Calculated properties

Calculations on GeSiSe$_{3}$ (P2$_{1}$/c, No. 14) with evGW0 from r²SCAN yield an evGW0 direct band gap of 2.75 eV. With evGW0 from r²SCAN, we obtain for ZnBeSi2N4 (Pc) an evGW0 direct band gap of 6.88 eV. Experiment gives Li2SrGeS4 (I-42m) a band gap of 3.75 eV (tetragonal). Calculations on Li$_{2}$SrGeS$_{4}$ (I$\bar{4}$2m, No. 121) with evGW0 from r²SCAN yield an evGW0 direct band gap of 4.32 eV. Calculations on ordered Cd$_{0.5}$Zn$_{0.5}$Te$_{0.75}$Se$_{0.25}$ (C2, No. 5) with evGW0 from r²SCAN yield an evGW0 direct band gap of 2.10 eV. When In0.5Al0.5P (alloy, F-43m) is measured, the smallest direct gap is 2.69 eV (film, 5 K). Calculations on ordered In$_{0.5}$Al$_{0.5}$P (P$\bar{4}$m2, No. 115) with evGW0 from r²SCAN yield an evGW0 direct band gap of 2.70 eV. Calculations on KTl(CN)$_{4}$ (I4$_{1}$/a, No. 88) with evGW0 from r²SCAN yield an evGW0 direct band gap of 9.54 eV. Calculations on Hg2CdS3 (Cc) with evGW0 from r²SCAN yield an evGW0 direct band gap of 0.92 eV. When TlTaS3 (Pnma) is measured, the band gap is 0.78 eV (chain structure of edge-sharing double octahedra, powder, optical measurement). Calculations on TlTaS$_{3}$ (Pnma, No. 62) with evGW0 from r²SCAN yield an evGW0 direct band gap of 1.25 eV. With evGW0 from r²SCAN, we obtain for Ba$_{3}$SnO$_{4}$ (Pmn2$_{1}$, No. 31) an evGW0 direct band gap of 4.36 eV. With evGW0 from r²SCAN, we obtain for chalcopyrite BeSnP$_{2}$ an evGW0 direct band gap of 1.97 eV. Calculations on ZnSnSbP (Cc, No. 9) with evGW0 from r²SCAN yield an evGW0 direct band gap of 0.87 eV. With evGW0 from r²SCAN, we obtain for AgHg$_{2}$AlTe$_{4}$ (I$\bar{4}$2m, No. 121) an evGW0 direct band gap of 1.08 eV.